- HgCl [I4/mmm]: r2SCAN+rVV10 lattice constant a 4.411 Å, lattice constant c 11.014 Å; vs lab value: a = 4.45, c = 10.89 Å (calomel, tetragonal)
- KSb5S8 [Pc]: r2SCAN meta-GGA lattice constant a 8.371 Å, lattice constant b 19.679 Å, lattice constant c 12.369 Å, cell angle β 131.77 degrees
- L12 ZrRh3 [Pm-3m]: RPBE lattice constant a 3.981 Å; vs lab value: a = 3.927 Å (Cu3Au type)
- Rh2Si [Pnma]: DFT (PBEsol) lattice constant a 5.355 Å, lattice constant b 3.924 Å, lattice constant c 7.401 Å; vs lab value: a = 5.41, b = 3.93, c = 7.38 Å (X-ray diffraction, on the paper's own axes)
- LaTe3 [Cmcm]: DFT (PBE) lattice constant a 4.439 Å, lattice constant b 28.028 Å, lattice constant c 4.432 Å; vs lab value: a = 4.405, c = 4.42 Å (on the paper's own axes)
- chlorargyrite (AgCl): rev-vdW-DF2 lattice constant a 5.532 Å; vs lab value: a = 5.549 Å (chlorargyrite)
- CaF2 [Fm-3m]: PBE0 lattice constant a 5.464 Å; vs lab value: a = 5.463 Å (fluorite type)
- C15 ZrFe2 [Fd-3m]: r2SCAN0 lattice constant a 7.258 Å; vs lab value: a = 7.074 Å (C15 Laves, polycrystal, X-ray diffraction)
- LiH [Fm-3m]: vdW-DF3-opt2 lattice constant a 3.991 Å; vs lab value: a = 4.083 Å (298 K, X-ray diffraction)
- full-Heusler Ni2TiSn: r2SCAN meta-GGA lattice constant a 6.067 Å; vs lab value: a = 6.09 Å
- pyrite-type MnSe2 [Pa-3]: LAK lattice constant a 6.542 Å; vs lab value: a = 6.42 Å (pyrite)
- hauerite (MnS2) [Pa-3]: revTPSS lattice constant a 5.987 Å; vs lab value: a = 6.109 Å (cubic)
- Nowotny–Juza LiZnP: LAK lattice constant a 5.766 Å; vs lab value: a = 5.765 Å
- AlB2-type LuB2 [P6/mmm]: MS2 lattice constant a 3.206 Å, lattice constant c 3.702 Å; vs lab value: a = 3.244 Å (AlB2 type)
- LaV2Al20 [Fd-3m]: DFT-LDA lattice constant a 14.367 Å; vs lab value: a = 14.622 Å (diffraction)
- HgF [I4/mmm]: revPBE+D3 lattice constant a 3.792 Å, lattice constant c 10.942 Å; vs lab value: a = 3.66, c = 10.9 Å (diffraction)
- cubic BaTiO3: r2SCAN+D3 lattice constant a 3.982 Å; vs lab value: a = 4.01 Å (cubic perovskite, just above 120 C)
- BaH2 [Pnma]: r2SCANh lattice constant a 6.806 Å, lattice constant b 4.147 Å, lattice constant c 7.867 Å; vs lab value: a = 6.792, b = 4.168, c = 7.858 Å (diffraction, on the paper's own axes)
- La3Ni [Pnma]: vdW-DF-cx lattice constant a 7.031 Å, lattice constant b 10.001 Å, lattice constant c 6.466 Å
- LuIr2 [Fd-3m]: r2SCANh lattice constant a 7.451 Å; vs lab value: a = 7.46 Å (diffraction)
- IrSn2 [Fm-3m]: HSE06+D3 lattice constant a 6.263 Å; vs lab value: a = 6.34 Å (fluorite, 298 K)
- C15 SmRh2: r2SCAN+D4 lattice constant a 7.529 Å; vs lab value: a = 7.54 Å (MgCu2 type, Sm-rich)
- alpha-WSi2: optB88-vdW lattice constant a 3.243 Å, lattice constant c 7.882 Å; vs lab value: a = 3.212, c = 7.835 Å (MoSi2 type)
- alpha-LaC2: DFT-LDA lattice constant a 3.859 Å, lattice constant c 6.495 Å; vs lab value: a = 3.934, c = 6.572 Å (CaC2 type, 297 K, neutron diffraction)